{"formula": "Sr2Li2CoO2S2", "sg": "I4/mmm", "xc": "r2SCAN meta-GGA", "remark": "doubtful: the cell isn't fully relaxed", "density of states within about 0.2 eV of the Fermi level [states/eV per atom]": 0.071, "spin polarisation near the Fermi level [%]": -36.43, "largest spin moment on one atom [μB]": 2.322}
{"formula": "magnesium orthogermanate (Mg2GeO4)", "sg": "No. 164", "xc": "SevenNet-l3i5 (machine-learned potential)", "shear modulus (Hill average) [GPa]": 59.18, "Young's modulus (Hill average) [GPa]": 150.2, "elastic constant C11 [GPa]": 162.2, "elastic constant C12 [GPa]": 69.37, "elastic constant C13 [GPa]": 57.67, "elastic constant C33 [GPa]": 310.2, "experiment": "Mg2GeO4 (spinel, Fd-3m): shear modulus 110 GPa (single crystal, 298 K)"}
{"formula": "Y6MoO12", "sg": "No. 148", "case": "shear strain of +4.5% between the [11-20] and [1-100] directions", "xc": "DD-RSH-CAM+SOC", "calculated smallest direct gap [eV]": 4.832}
{"formula": "LiZn2AlO4", "sg": "I-42m", "xc": "HSE06 hybrid DFT", "calculated smallest direct gap [eV]": 4.321}
{"formula": "NbRh", "sg": "No. 123", "case": "ε_biax = +1.6% in the (100) plane", "xc": "r2SCAN meta-GGA", "remark": "without LO-TO splitting", "highest zone-center phonon frequency [cm-1]": 205}
{"formula": "Mo3Ag2Cu3", "sg": "No. 38", "xc": "PET-MAD-S 1.6 (machine-learned potential)", "volume [Å³/atom]": 14.9}
{"formula": "Zr2PtIrSi2", "sg": "No. 31", "xc": "GGA-PBEsol", "bulk modulus [GPa]": 210}
{"formula": "Zr2CSi", "sg": "No. 31", "xc": "GGA-PBEsol", "lattice constant a [Å]": 3.220, "lattice constant b [Å]": 7.169, "lattice constant c [Å]": 5.234, "density [g/cm³]": 6.117, "mean distance to the nearest neighbour [Å]": 2.341}
{"formula": "PtNi5", "sg": "No. 187", "case": "with the lattice vectors of CoNi5", "xc": "DFT-LDA", "net magnetic moment [μB/atom]": 0.54}
{"formula": "2H-niobium(IV) sulfide", "sg": "No. 194", "case": "shear strain of +4.5% between the [1-100] and [0001] directions", "xc": "HSE06+D3(BJ)", "calculated band gap [eV]": 0.00, "experiment": "unstrained NbS2 (P63/mmc): band gap 0 eV (a metal, no gap)"}
{"formula": "TiZrCrMo3", "sg": "R3m", "xc": "MS-PBEl", "remark": "doubtful: the average over energy may be far from the value at the Fermi level itself, and can even change the other way", "density of states within about 0.2 eV of the Fermi level [states/eV per atom]": 0.584}
{"formula": "In5As3SO2", "sg": "No. 25", "case": "uniaxial [100] strain of +0.8%", "xc": "PET-OMat-S (machine-learned potential)", "remark": "without LO-TO splitting", "highest zone-center phonon frequency [cm-1]": 469}
{"formula": "KRbCrH5", "sg": "No. 47", "xc": "PET-OMat-S (machine-learned potential)", "remark": "not the ground state", "volume [Å³/atom]": 17.3}
{"formula": "SiSSe", "sg": "No. 46", "case": "pressurized to 4 GPa", "xc": "evGW@r²SCAN", "calculated smallest direct gap [eV]": 4.236}
{"formula": "Rb2NaBaF6", "sg": "No. 225", "xc": "PET-MAD-S 1.6 (machine-learned potential)", "remark": "without LO-TO splitting", "highest zone-center phonon frequency [cm-1]": 405}
{"formula": "GeSi5C6", "sg": "No. 25", "xc": "PET-OMAD-S (machine-learned potential)", "formation energy [eV/atom]": -0.16}
{"formula": "hexagonal nickel monoantimonide", "xc": "HSE06 hybrid DFT", "remark": "without LO-TO splitting", "highest zone-center phonon frequency [cm-1]": 265}
{"formula": "LuNi2Si2", "sg": "No. 139", "xc": "SOGGA", "calculated band gap [eV]": 0.00}
{"formula": "platinum disulphide (PtS2)", "sg": "No. 186", "xc": "DD-PBE0", "calculated band gap [eV]": 1.31, "experiment": "PtS2 (P-3m1): band gap 0.95 eV"}
{"formula": "BiIn3Se6", "sg": "Pm", "xc": "r²SCAN+D3(BJ)+SOC", "mean electron effective mass [m_e]": 0.25}
{"formula": "Ag2In2Se3S", "sg": "No. 6", "xc": "HSE06 hybrid DFT", "formation energy [eV/atom]": -0.48}
{"formula": "chromium aluminium carbide (Cr2AlC)", "sg": "No. 12", "xc": "PBEsol+DMFT", "largest lasting moment of a d shell in the paramagnet [μB]": 0.511, "largest instantaneous moment of a d shell [μB]": 1.962, "mass enhancement of the quasiparticles": 1.435}
{"formula": "Cs3RbAs4H4", "sg": "P1", "case": "at 3 GPa", "xc": "HSE06 hybrid DFT", "calculated band gap [eV]": 1.13}
{"formula": "ScGaAl2N4", "sg": "Pmm2", "xc": "PBEsol on HSE06 bands with spin–orbit coupling", "electron mobility at 300 K (mean over directions) [cm²/(V s)]": 382.3, "electron mobility at 300 K (in the strained plane, on average) [cm²/(V s)]": 385.6, "electron mobility at 300 K (normal to the strained plane) [cm²/(V s)]": 375.8, "hole mobility at 300 K (mean over directions) [cm²/(V s)]": 29.87, "hole mobility at 300 K (in the strained plane, on average) [cm²/(V s)]": 39.12, "hole mobility at 300 K (normal to the strained plane) [cm²/(V s)]": 11.38}
{"formula": "B2 PdIn", "case": "uniaxial [111] strain of +1.5%", "xc": "GGA-PBEsol", "lowest optical phonon at the zone centre (negative if imaginary) [cm⁻¹]": 131.5}
{"formula": "WCu2Ni", "sg": "I4/mmm", "xc": "GGA-PBEsol", "formation energy [eV/atom]": 0.31}
{"formula": "YInGaAlP4", "sg": "No. 6", "xc": "PET-OMAD-S (machine-learned potential)", "volume [Å³/atom]": 23.8}
{"formula": "boron(III) chloride (BCl3)", "sg": "No. 176", "xc": "PBEsol+D3", "volume [Å³/atom]": 23.5, "experiment": "volume 26.21 Å³/atom (diffraction)"}
{"formula": "CaAu2In", "sg": "No. 225", "xc": "HISS+SOC", "density of states within about 0.2 eV of the Fermi level [states/eV per atom]": 0.299, "mean Fermi velocity [10⁵ m/s]": 12.21}
{"formula": "MgY2Ag", "sg": "No. 123", "xc": "GGA-PBEsol", "elastic Debye temperature [K]": 262.1}
{"formula": "CdAgCl3", "sg": "No. 162", "xc": "GGA-PBEsol", "shear modulus (Hill average) [GPa]": 5.71, "Young's modulus (Hill average) [GPa]": 15.85, "elastic constant C11 [GPa]": 53.76, "elastic constant C12 [GPa]": 30.90, "elastic constant C13 [GPa]": 12.55}
{"formula": "Rb4HCl2Br", "sg": "No. 10", "case": "uniaxial [100] strain of -1%", "xc": "evGW@r²SCAN", "calculated smallest direct gap [eV]": 7.175}